DFT results

BaAu [Cmcm, orthorhombic]; PBE; net moment 0.00 μB/atom
Pb(IO3)2 [P-3, trigonal]; r²SCAN+rVV10; energy of formation -0.62 eV/atom; vs expt.: Pb(IO3)2 (phase not stated): formation enthalpy -505 kJ/mol (298.15 K)
Ir2Ga2B [Immm, orthorhombic]; r2SCAN; calculated band gap 0.00 eV
Pr4O4S3 [Amm2, orthorhombic]; HSE06 (remark: 4f levels left out); calculated band gap 3.32 eV
NaAc4AsTe4 [R-3m, rhombohedral]; r2SCAN; volume 36.4 Å³/atom
Ni9Cd2B9 [Cmcm]; r2SCAN; calculated band gap 0.00 eV
RhCu2Be2(001) slab [P2/m, monoclinic]; RPBE; adsorption energy of H by RPBE -0.47 eV; adsorption energy of N by RPBE -0.91 eV; adsorption energy of H less that of N by RPBE 0.44 eV
GaAs:Be (20% GaSb, [Be] = 10^18.16 cm⁻³, growth temperature 400 °C, anion share 0.55); VASP (PBEsol with hybrid band edges) (remark: an upper limit); log10 of the compensating charge per cm³ 12
tetragonal HfH2; r2SCAN; energy of formation -0.53 eV/atom; vs expt.: formation enthalpy -0.4583 eV/atom
CoP2(100) slab [P21/c, monoclinic]; learned potential, on a structure that it relaxed and DFT didn't; adsorption energy of C by a learned potential, on a structure that it relaxed and DFT didn't 3.69 eV; adsorption energy of CH3 by a learned potential, on a structure that it relaxed and DFT didn't -0.16 eV; adsorption energy of C less that of CH3 by a learned potential, on a structure that it relaxed and DFT didn't 3.84 eV
Dy5Pd2Sb [I4/mcm]; r2SCAN; energy of formation -0.86 eV/atom
Dy2CBr2 [R-3m, rhombohedral]; optB86b-vdW; barrier to sliding 1.10 meV/Å²
LiSbTeO6 [R3, rhombohedral]; optB86b-vdW; volume 11.2 Å³/atom
strained GaIn3As3P with ε = −1.2%; golden rule on k·p from HSE with spin-orbit coupling, exact exchange interpolated by composition; radiative coefficient B 0.803 10⁻¹⁰ cm³/s
35 nm of Si with 1×10²¹ cm⁻³ P on 1×10¹⁸ cm⁻³ In, after 0.02 s at 1250 °C; VASP (LDA); sheet resistance 102 Ω/sq; active dopant at the surface 44.4 10¹⁹ cm⁻³
thiospinel CuIr2S4; r2SCAN; density 8.00 g/cm³; energy above competing phases -42 meV/atom; cohesive energy 4.77 eV/atom; states at Fermi level 0.56 per eV per atom; vs expt.: density 7.84 g/cm³ (cuproiridisite)
PdSn3(100) slab [Cmce, orthorhombic]; r²SCAN+rVV10; work function 4.56 eV
Ir5Ga4Bi [P4/mmm, tetragonal], ISPIN = 1; r2SCAN; calculated band gap 0.00 eV
ErLuCl6 [C2, monoclinic]; r²SCAN+rVV10; volume 28.7 Å³/atom
Ca in 10 nm of Ga24In12N36; HSE06 multiphonon and radiative capture coefficients in Shockley-Read-Hall statistics; log10 of the SRH lifetime -4.12 s
KTh2PaAs4(0001) slab [R-3m, rhombohedral]; r2SCAN; work function 1.10 eV
Rb2LiYF6 [Fm-3m, cubic]; r2SCAN; net moment 0.00 μB/atom
Hf5Pt4Bi [Pmmn]; r²SCAN+rVV10; density 15.45 g/cm³; energy above competing phases 48 meV/atom; cohesive energy 7.02 eV/atom; states at Fermi level 0.61 per eV per atom
Mg4PdPt4 [I4/mmm, tetragonal]; r2SCAN; energy of formation -0.76 eV/atom
Ba2MgTeO6 [Fm-3m, cubic]; r2SCAN; calculated least direct gap 2.91 eV
1T-CoS2; PBE; net moment 0.00 μB/atom; vs expt.: CoS2 (Pa-3): saturation moment per atom 0.2933 μB (single crystal, 4.2 K, magnetization)
GdNiAs [P-6m2, hexagonal]; r2SCAN; largest atomic moment 7.12 μB; magnetisation 1.51 T; size of the spin polarisation at Fermi level 26 %; lead of parallel spins over the best other order 33 meV per magnetic atom
Ag3SbS4 [Pmn21, orthorhombic]; r2SCAN; energy of formation -0.18 eV/atom
tetragonal BaCN2; r²SCAN+rVV10; volume 16.1 Å³/atom
BaAg2Ge2(103) slab [I4/mmm, tetragonal]; r2SCAN; surface energy 0.72 J/m2
crystal of GaP with magnesium doping of 10^17.35 per cm³, thermally annealed at 550 °C following 720 °C growth at anion share 0.4 under hydrogen at 10^−1 bar; VASP (PBEsol); log10 of the holes per cm³ 17.31; acceptor level 0.0392 eV; supersaturation -0.344 eV
Zn4Si2O7(OH)2·H2O [Imm2]; r2SCAN; calculated band gap 3.84 eV